Compound, Case, Functional, Remark, Electron affinity [eV], experiment
Bi2Sb2S3Te3, "Ti_Sb center (6-fold site) in a sheet, substitution level 1/4", revPBE, doubtful, 4.75, -
wurtzite GaN(10-10), 5.5 Å thick film, PBE0@PBE, -, 3.15, "electron affinity 4.06 eV ((10-10) face, scanning tunnelling spectroscopy in vacuum)"